First-principles data

| formula | space group | system | theory | remark | formation energy per atom [eV/atom] | lab value |
|---|---|---|---|---|---|---|
| Rh3Al | No. 194 | - | r²SCAN | - | -0.50 | - |
| wurtzite gallium antimonide | No. 186 | - | MACE-MPA-0+D3(BJ) (machine-learned potential) | - | -0.12 | GaSb (F-43m): formation enthalpy = -41.8 kJ/mol (298 K) |
| GaAl3Sb3As | Pm | - | GGA-PBEsol | - | -0.16 | - |
| PtFeCoNi5 | No. 71 | - | GGA-PBEsol | - | -0.05 | - |
| TiTaRu2 | P4/mmm | - | GGA-PBEsol | doubtful: it includes the strain energy of another functional's geometry | -0.51 | - |
| Bi2Sb2Se3Te3 | C2/m | sheet, 1 layer | r²SCAN+D4 | - | -0.23 | - |
| C15 KBi2 | - | - | GGA-PBEsol | doubtful: the k-mesh, or the interpolation on it, may be too coarse | -0.36 | - |
| YVS6 | No. 6 | 2D slab, 1 layer | rev-vdW-DF2 | - | -0.98 | - |
| Cu2InAlO4 | No. 58 | - | PBE+D3(BJ) | doubtful: it includes the strain energy of another functional's geometry | -1.53 | - |
| ZrCuInBi | No. 129 | - | GGA-PBE | - | -0.13 | - |
| CdHfO3 (cadmium hafnate) | No. 12 | - | SevenNet-0 (machine-learned potential) | - | -2.50 | - |
| AlIn5Se6 | - | sheet | LAK | doubtful: it includes the strain energy of another functional's geometry | -0.71 | - |
| BaCaPb2Ti4O12 | No. 38 | - | SCAN | doubtful: it relaxed to a cell whose proportions differ from the given one's by over 8% | -3.04 | - |
| HfZrSnSe6 | No. 8 | - | LDA | doubtful: it includes the strain energy of another functional's geometry | -0.96 | - |
| TiPt2S2Se4 | No. 156 | - | PBE+D3(BJ) | - | -0.66 | - |
| HfZr2SnO8 | P-1 | - | rSCAN | doubtful: it includes the strain energy of another functional's geometry | -3.33 | - |
| Al2TaNbO8 | No. 8 | - | GGA-PBEsol | - | -2.70 | - |
| BaCaZnN2 | Cmcm | - | GGA-PBE | - | -0.49 | - |
| Pt2SSe2Te | No. 156 | - | PBE+D3(BJ) | - | -0.38 | - |
| Sr2ZrPbO6 | No. 127 | - | SCAN | doubtful: it includes the strain energy of another functional's geometry | -2.79 | - |
| Fe2O3 | R-3c | - | LDA | doubtful: it includes the strain energy of another functional's geometry | -1.61 | formation enthalpy = -823.5 kJ/mol, or -1.707 eV/atom (298 K, Kubaschewski thermochemical tables) |
| InGaNAs | Pm | - | GGA-PBE | - | 0.00 | - |
| HfTiC2 | No. 166 | - | LDA | - | -0.94 | - |
| Bi4P4Te3S3 | No. 10 | - | SevenNet-l3i5 (machine-learned potential) | doubtful: it relaxed to a cell whose proportions differ from the given one's by over 8% | 0.10 | - |
| 3R-gallium(II) selenide | - | - | r²SCAN+rVV10 | doubtful: it includes the strain energy of another functional's geometry | -0.67 | GaSe (phase not stated): formation enthalpy = -146.4 kJ/mol, or -0.7587 eV/atom (298 K) |
| Na3Ba3BiP2 | No. 174 | - | PBE+D3(BJ) | - | -0.78 | - |
| rock-salt thallium(I) bromide | - | - | GGA-PBEsol | - | -0.89 | TlBr (Pm-3m): formation enthalpy = -173.2 kJ/mol (298.15 K) |
| CoAgAl | No. 156 | - | GGA-PBE | - | 0.06 | - |
| C54 titanium digermanide | - | - | SevenNet-0 (machine-learned potential) | - | -0.47 | - |
| Be3Zn3Se3Te2S | No. 157 | - | GGA-PBEsol | - | -0.57 | - |
| WTi5C6 | No. 12 | - | LDA | - | -0.84 | - |
| Ga8P6AsSb | No. 8 | - | AM05 | - | -0.33 | - |